Task: estimate the SevenNet-0 (machine-learned potential) result for scandium oxysulfide (Sc2O2S) in I4/mmm.
Answer: volume 14 Å³ per atom
Experiment gives Sc2O2S (P63/mmc) a volume of 13.43 Å³/atom (diffraction).

Q: What does LDA give for orthorhombic LiO5PTi?
A: The volume is 10 Å³ per atom.
Experimentally, it has a volume of 10.67 Å³/atom (diffraction).

Q: What does PBEsol give for gamma-CuTi in P4/nmm (+0.75% axial strain in the [110] direction) (remark: doubtful: the cell may not be fully relaxed)?
A: The volume is 14 Å³ per atom.
Measurements on unstrained CuTi (P4/nmm) find a volume of 14.22 Å³/atom (diffraction).

Q: What does PBE give for Al2Cu3Ni3 in R-3m?
A: The volume is 12 Å³ per atom.

Q: What does PBE+U give for C18Eu2Sr in P4/mmm?
A: The volume is 13 Å³ per atom.

Task: estimate the PBEsol result for BrCsGeI2 in Pmmm ((001)-plane biaxial strain: -1%).
Answer: volume 37 Å³ per atom

Q: What does PBE+U give for Li6MnNa2O6 in P6_3cm?
A: The volume is 11 Å³ per atom.

Q: What does LDA give for HfSi4Ti in Amm2?
A: The volume is 15 Å³ per atom.

Task: estimate the PBE result for LiNaNb2O6 in R3 (+3% axial strain in the [0001] direction).
Answer: volume 12 Å³ per atom

Task: estimate the PBEsol result for CuAu-ordered Ga2AsP in P-4m2.
Answer: volume 21 Å³ per atom

Q: What does PBEsol give for LaPt2Zn in P6_3/mmc?
A: The volume is 18 Å³ per atom.

Task: estimate the MACE-MPA-0 (machine-learned potential) result for BaGe2Zr in Pmn2_1 (-1% axial strain in the [010] direction).
Answer: volume 25 Å³ per atom